DFT results

At the GGA-PBEsol level, Pd₆GeSi₅ (P4mm, No. 99) shows a density of 8.295 g/cm^3, a ⟨d_NN⟩ of 2.469 angstrom, a unit-cell edge length a of 3.368 angstrom, a lattice parameter c of 15.03 angstrom and a Pd-site bond length averaged over the 10 nearest neighbours of 2.675 angstrom.
According to DFT-LDA, w-BN (P63mc) has a static k value of 6.7. As measured, BN (phase not stated) has a static permittivity of 7.1 (298 K, from infrared measurement).
According to GGA-PBEsol, Ni₃In₂Bi₂ (C2/m, No. 12) (ε_biax = +4.5% in the (100) plane) has a V/N of 19.7 Å^3/atom.
According to PET-OMAD-S (machine-learned potential), WNbRh₃Al₇ (P312, No. 149) has an elastic constant C44 of 59.22 GPa, a Poisson's ratio from the Hill-averaged bulk and shear moduli of 0.318, an aggregate compressional wave velocity V_P of 5.716 km s⁻¹, a polycrystalline transverse sound velocity of 2.951 km s⁻¹ and a Debye temperature from elastic wave velocities of 400.7 K.
According to MACE-MPA-0+D3(BJ) (machine-learned potential), Sr₂ZrSnO₆ (P4/m, No. 83) has an elastic constant C44 of 83.63 GPa.
At the MACE-MPA-0 (machine-learned potential) level, ordered Sc₀.₅In₀.₅N (R3̄m, No. 166) (+2% biaxial strain in (0001), no Poisson relaxation) shows an E_strain of 12.53 meV per atom and a mean biaxial stress (tension positive) of 7.739 GPa.
According to r²SCAN, K2VSbO6 (Fm-3m) (at 9 GPa) has a calculated minimum vertical band gap of 1.560 eV.
At the PBE+D3(BJ) level, AsSb₃Se₃Te₃ (Cm, No. 8) shows an E_f of -0.14 eV atom⁻¹.
At the GGA-PBE level, K2CdSe2O6 (R-3m) (-1% biaxial strain in the (0001) plane) (remark: without LO-TO splitting) shows a maximum zone-center phonon frequency (no LO-TO splitting) of 781 1/cm.
At the GGA-PBE level, Ag3BS3 (R-3c) shows an E_f of -0.16 eV atom⁻¹.
According to GGA-PBEsol, HfSnN₂F₂ (P4̄m2, No. 115) (remark: doubtful: the cell is unstable against strain in DFT) has an elastic constant C11 of 318.8 GPa, an elastic constant C12 of 174.5 GPa, an elastic constant C13 of 75.37 GPa, an elastic constant C33 of 264.4 GPa and an elastic constant C44 of -112.1 GPa.
According to GGA-PBE, ordered Sr₀.₅Ca₀.₅O (R3̄m, No. 166) (at a pressure of 2 GPa) has a calculated E_g of 3.40 eV.
At the vdW-DF level, alpha-Zr (P63/mmc) (remark: without LO-TO splitting) shows a maximum zone-center phonon frequency (no LO-TO splitting) of 152 1/cm.
At the PET-OMat-S (machine-learned potential) level, TaNbC2 (P4/mmm) (+0.75% uniaxial strain along [110]) shows a V/N of 11.4 Å^3/atom.
At the PET-OMAD-S+D3(BJ) (machine-learned potential) level, Hg₇S₄Se₃ (R3m, No. 160) shows a bulk elastic modulus of 59 GPa.
At the DFT-LDA level, Na₃TaSe₄ (I4̄3m, No. 217) shows an E_f of -0.99 eV atom⁻¹.
According to DFT-LDA, PtPdAu₂ (P2/m, No. 10) (remark: doubtful: it includes the strain energy of another functional's geometry) has an E_f of 0.00 eV atom⁻¹.
According to r²SCAN, half-Heusler GdPtBi has a total magnetic moment per atom of 2.34 Bohr magnetons per atom. Measurements on it find a saturation moment per atom of 2.167 μB (single crystal, in a saturating field, 1.4 K, high-field magnetisation).
At the GGA-PBEsol level, wurtzite indium arsenide shows a lowest zone-center optical phonon frequency (negative if imaginary) of 38.35 1/cm.
At the r2SCAN+D4 level, mercury sulfide (P6₃/mmc, No. 194) shows an electronic density of states near the Fermi level (within about 0.2 eV) of 0.178 states/eV per atom and an average Fermi velocity of 4.197 10⁵ m/s.
According to HSEsol, a sheet of GeBiInSe4 has a calculated minimum vertical band gap of 0.910 eV.
According to GGA-PBE, Ir2ZnB2 (I4/mmm) (-3.6% biaxial strain in the (001) plane, other dimensions held) has a lowest zone-center optical phonon frequency (negative if imaginary) of 140.7 1/cm.
According to GFN1-xTB (tight binding), ordered Ga₀.₇₅Al₀.₂₅N (Cm, No. 8) has a V/N of 12.8 Å^3/atom.
At the revPBE level, Cu₃NbTe₂S₂ (Cmm2, No. 35) (keeping the Cu₃NbSe₂S₂ lattice) shows a calculated E_g of 1.00 eV.
At the r²SCAN level, AgBi2Au (Cmmm) (on the lattice of AgIn2Au) shows an electronic density of states near the Fermi level (within about 0.2 eV) of 0.331 states/eV per atom and an average Fermi velocity of 13.39 10⁵ m/s.
According to EAM (force field), Fe₂Pt₃Ni₃ (P4mm, No. 99) (ε_biax = +2% in the (001) plane) has a V/N of 12.2 Å^3/atom.
According to HSEsol, manganese(II) bromide (C2/m, No. 12) (ε_biax = -0.8% in the (001) plane) has a calculated E_g of 4.22 eV. As measured, MnBr2 (P-3m1) has a band gap of 4.4 eV (film, 1 layer, 1.7 K, scanning tunnelling spectroscopy).
According to r²SCAN, Cd₃BiPAs₂ (P6̄m2, No. 187) (keeping the Mg₃BiPAs₂ lattice) has a calculated E_g of 0.00 eV.
According to rigid-ion Morse (force field), Sr3Ti2ZrO9 (P4/mmm) (at 2 GPa) has a V/N of 12.8 Å^3/atom.
At the HSE06@PBE level, NiAs-type MgTe (P63/mmc) (+2% biaxial strain in the (10-10) plane) shows a calculated minimum vertical band gap of 2.724 eV. When unstrained MgTe (zincblende, F-43m) is measured, the band gap is 3.4 eV (direct, low temperature).
According to WC, Hf₂NiCu (Amm2, No. 38) has an E_f of -0.30 eV atom⁻¹.
At the GFN1-xTB (tight binding) level, Ga3PAs2 (P3m1) (+1.5% biaxial strain in the (0001) plane) shows a lowest zone-center optical phonon frequency (negative if imaginary) of 47.07 1/cm.